We ran PET-OMat-S (machine-learned potential) on PdCu4Al4Sn (Cm) (+1.5% biaxial strain parallel to (001)) and found that its strain-induced change in total energy is 3.413 meV atom⁻¹ and its mean biaxial stress (tension positive) is 2.335 GPa.
We ran PBE on EuRu2GaAs (I4mm) (ε_biax = +1.5% in the (001) plane, all other strains zero) and found that its largest local spin magnetic moment μ_spin is 6.487 Bohr magnetons, its strain-induced change in total energy is 5.247 meV atom⁻¹ and its mean biaxial stress (tension positive) is 3.229 GPa.
We ran PBEsol on YVO3 (Imma) (under uniaxial strain of +1% in the [010] direction) and found that its DOS within ~0.2 eV of EF is 0.525 states/eV per atom, its spin polarisation in the vicinity of the Fermi level is 98.83 %, its largest local spin magnetic moment μ_spin is 1.765 Bohr magnetons, its strain-induced change in total energy is 0.565 meV atom⁻¹ and its σ (uniaxial, tension positive) is 1.956 GPa. Measurements on unstrained YVO3 (distorted perovskite, below 71 K, Pnma) find an ordered moment of 1.6 μB (for V, neutron scattering).
We ran PBEsol on LaAlO3 (Imma) (+3.6% biaxial strain in the (001) plane) and found that its me* is 0.67 m₀.
We ran r2SCAN on AlSb (F-43m) (-1.6% uniaxial strain along [110]) and found that its theoretical bandgap energy is 1.37 eV. When unstrained AlSb (sphalerite, F-43m) is measured, the band gap is 1.6 eV (298 K).
We ran r2SCAN on CuZnNI (R3m) and found that its V/N is 17.0 Å3/atom.
When β-HgS (F-43m) is calculated with BLYP+D3(BJ), the theoretical bandgap energy is 0.00 eV. Experiment gives HgS (F-43m) an optical gap of 0.54 eV (film, absorption edge from transmission and reflection).
When CdZnF4 (I41/a) is calculated with PET-OMat-S (machine-learned potential), the lowest optical-branch frequency at the BZ center (negative for an imaginary mode) is 62.85 cm^-1.
We ran HSE06@PBE on a 2D form of ZnGeCl6 (using the CdGeCl6 cell parameters) and found that its theoretical bandgap energy is 3.93 eV.
We ran PBEsol on Ti4CrN5 (Immm) and found that its V/N is 9.1 Å3/atom.
When ordered Mg0.2Zn0.8O (I-4) (+1% biaxial strain parallel to (001)) is calculated with PBEsol, the hole conductivity effective mass (directional harmonic mean) is 0.551 m₀, the strain-induced change in total energy is 0.652 meV atom⁻¹ and the mean biaxial stress (tension positive) is 0.928 GPa.
When rhombohedral Ni3Se2 (-1.5% biaxial strain parallel to (0001)) is calculated with LDA, the DOS within ~0.2 eV of EF is 0.404 states/eV per atom, the strain-induced change in total energy is 5.915 meV atom⁻¹ and the mean biaxial stress (tension positive) is -4.704 GPa.
When YGaSc2Al2N6 (C2) (at a pressure of 2 GPa) is calculated with PBE, the V/N is 10.8 Å3/atom.
When B1 InSb (under uniaxial strain of +1% in the [111] direction) is calculated with PBEsol (remark: without LO-TO splitting), the highest optical phonon frequency at Γ is 111 cm^-1. Measurements on unstrained InSb (zinc blende, F-43m) find a highest zone-centre phonon of 180 cm⁻¹ (Raman spectroscopy).
When In4Ga2Sb3As3 (Cm) is calculated with PET-OMAD-S (machine-learned potential), the bulk modulus K is 49 GPa.
We ran LDA on ordered Si0.5Ge0.25Sn0.25 (Cm) (under uniaxial strain of -2.4% in the [100] direction) and found that its DOS within ~0.4 eV of EF is 0.129 states/eV per atom, its strain-induced change in total energy is 5.150 meV atom⁻¹ and its σ (uniaxial, tension positive) is -2.898 GPa.
When zinc-blende MnN (-1% biaxial strain parallel to (110)) is calculated with PBEsol (remark: doubtful), the DOS within ~0.2 eV of EF is 0.579 states/eV per atom.
We ran MACE-MPA-0 (machine-learned potential) on ordered In0.25Ga0.75Sb (P-43m) (-2.25% biaxial strain parallel to (111)) and found that its strain-induced change in total energy is 10.43 meV atom⁻¹ and its mean biaxial stress (tension positive) is -2.428 GPa.
We ran PBEsol on a 2D form of MnBr2 (remark: not the ground state) and found that its E_vac − E_CBM is 4.46 eV.
When Te2MoO9 (Cmmm) is calculated with SevenNet-0 (machine-learned potential), the V/N is 15.1 Å3/atom.
We ran LDA on Cs2LiVS4 (Fddd) (under uniaxial strain of +1.2% in the [010] direction) and found that its theoretical bandgap energy is 1.48 eV.
When hexagonal ZnTe (P6_3mc) (at a pressure of 6 GPa) is calculated with HSE06, the theoretical lowest direct bandgap is 2.610 eV. As measured, ZnTe (P63mc) has a band gap of 2.3 eV (nanostructure, micro-photoluminescence of single nanowires at room temperature).
When MoSeS (C2/m) (-2% biaxial strain in the (100) plane) is calculated with PBE+D3(BJ), the V/N is 18.0 Å3/atom.
We ran PBE on ScIrSi3 (I4mm) and found that its ΔHf is -0.62 eV/atom.